First-principles data

1. SiPN3 [P21]: hybrid DFT (HSE06) calculated smallest valence-to-conduction band separation at the same k-point 5.89 eV, ρ 3.00 g cm⁻³, ΔE vs. competing phases 15 meV per atom
2. barium orthothiosilicate (Ba₂SiS₄) [Pnma]: hybrid DFT (HSE06) calculated smallest valence-to-conduction band separation at the same k-point 4.10 eV
3. Au₃Dy₃As₄ [I4̄3d]: hybrid DFT (HSE06) (remark: 4f levels left out) calculated smallest valence-to-conduction band separation at the same k-point 1.30 eV
4. SrLu2O4 [Pnma]: hybrid DFT (HSE06) calculated smallest valence-to-conduction band separation at the same k-point 5.30 eV
5. calcium bismuth tantalate (CaBi₂Ta₂O₉) [Cmc2₁]: hybrid DFT (HSE06) calculated smallest valence-to-conduction band separation at the same k-point 4.22 eV, calculated energy gap including spin-orbit interaction 4.09 eV, ρ 8.46 g cm⁻³, ΔE vs. competing phases -19 meV per atom
6. SrGeN₂ [P2₁/c]: hybrid DFT (HSE06) calculated smallest valence-to-conduction band separation at the same k-point 4.08 eV, calculated energy gap including spin-orbit interaction 4.02 eV
7. Ti₃GeO₈ [P2/m]: hybrid DFT (HSE06) calculated smallest valence-to-conduction band separation at the same k-point 3.19 eV
8. BiLa₃O₆ [R3̄], spin polarisation off: r2SCANh calculated smallest valence-to-conduction band separation at the same k-point 3.86 eV, ρ 6.64 g cm⁻³
9. double perovskite TaScCa₂O₆: hybrid DFT (HSE06) calculated smallest valence-to-conduction band separation at the same k-point 5.46 eV, calculated energy gap including spin-orbit interaction 5.40 eV
10. MgHg2Te3 [P3m1]: r2SCAN+rVV10 calculated smallest valence-to-conduction band separation at the same k-point 0.24 eV
11. BaBi2O4 [C2/m]: hybrid DFT (HSE06) calculated smallest valence-to-conduction band separation at the same k-point 3.91 eV, calculated energy gap including spin-orbit interaction 3.78 eV
12. LaAsP4 [P21/m]: hybrid DFT (HSE06) calculated smallest valence-to-conduction band separation at the same k-point 1.42 eV
13. Ti₂RaO₅ [Pnma]: hybrid DFT (HSE06) calculated smallest valence-to-conduction band separation at the same k-point 5.13 eV, ρ 5.63 g cm⁻³, ΔE vs. competing phases -24 meV per atom
14. samarium orthotantalate (SmTaO₄) [C2/c]: hybrid DFT (HSE06) (remark: 4f levels left out) calculated smallest valence-to-conduction band separation at the same k-point 5.89 eV; vs experimental value: optical gap = 3.68 eV (diffuse reflectance)
15. stannic fluoride (SnF₄) [I4/mmm]: r2SCAN+rVV10 calculated smallest valence-to-conduction band separation at the same k-point 4.40 eV
16. BaPdS2 [Cmcm]: r2SCANh calculated smallest valence-to-conduction band separation at the same k-point 1.13 eV, calculated energy gap including spin-orbit interaction 1.13 eV, ρ 4.95 g cm⁻³, ΔE vs. competing phases 0 meV per atom
17. Rb4HgP2 [R-3m]: hybrid DFT (HSE06) calculated smallest valence-to-conduction band separation at the same k-point 1.54 eV, calculated energy gap including spin-orbit interaction 1.40 eV
18. Bi₂GeO₅ [Cmc2₁]: hybrid DFT (HSE06) calculated smallest valence-to-conduction band separation at the same k-point 3.91 eV, calculated energy gap including spin-orbit interaction 3.46 eV; vs experimental value: Bi2GeO5 (orthorhombic, Cmc21): optical gap = 3.35 eV (powder, nanostructure, from absorption edge near 370 nm, nanosheet microflowers, UV-vis diffuse reflectance)
19. Zn₂MgS₃ [Cmc2₁]: hybrid DFT (HSE06) calculated smallest valence-to-conduction band separation at the same k-point 3.83 eV
20. kesterite CZGeS: hybrid DFT (HSE06) calculated smallest valence-to-conduction band separation at the same k-point 1.95 eV; vs experimental value: band gap = 2.25 eV (single crystal, spectroscopic ellipsometry at room temperature)
21. silver potassium carbonate (KAgCO₃) [Ibca]: hybrid DFT (HSE06) calculated smallest valence-to-conduction band separation at the same k-point 3.82 eV, calculated energy gap including spin-orbit interaction 3.79 eV
22. LiPN₂ [I4̄2d]: hybrid DFT (HSE06) calculated smallest valence-to-conduction band separation at the same k-point 6.02 eV
23. Ga₃CuAs₂Te₂ [P4̄m2]: r2SCANh calculated smallest valence-to-conduction band separation at the same k-point 0.90 eV, calculated energy gap including spin-orbit interaction 0.76 eV, ρ 5.67 g cm⁻³, ΔE vs. competing phases 18 meV per atom
24. Cd₂Ge₂SbAs₃ [C2]: hybrid DFT (HSE06) calculated smallest valence-to-conduction band separation at the same k-point 0.35 eV, calculated energy gap including spin-orbit interaction 0.25 eV
25. TbVO4 [I41/amd]: hybrid DFT (HSE06) (remark: 4f levels left out) calculated smallest valence-to-conduction band separation at the same k-point 4.49 eV
26. IrPS [P2₁3]: hybrid DFT (HSE06) calculated smallest valence-to-conduction band separation at the same k-point 3.18 eV, calculated energy gap including spin-orbit interaction 2.65 eV
27. SmTiO3 [Pnma]: hybrid DFT (HSE06) (remark: 4f levels left out) calculated smallest valence-to-conduction band separation at the same k-point 2.00 eV
28. Bi₃LaTe₆ [P2₁/m]: hybrid DFT (HSE06) calculated smallest valence-to-conduction band separation at the same k-point 1.14 eV
29. LaVO4 [P21/c]: hybrid DFT (HSE06) calculated smallest valence-to-conduction band separation at the same k-point 5.37 eV, ρ 5.05 g cm⁻³, ΔE vs. competing phases 27 meV per atom
30. NbSmSr₂O₆ [P2₁/c]: hybrid DFT (HSE06) (remark: 4f levels left out) calculated smallest valence-to-conduction band separation at the same k-point 4.91 eV
31. Ta₄Li₂O₁₁ [R3̄c]: hybrid DFT (HSE06) calculated smallest valence-to-conduction band separation at the same k-point 5.20 eV
32. LaAsTe [Pnma]: hybrid DFT (HSE06) calculated smallest valence-to-conduction band separation at the same k-point 0.46 eV, calculated energy gap including spin-orbit interaction 0.39 eV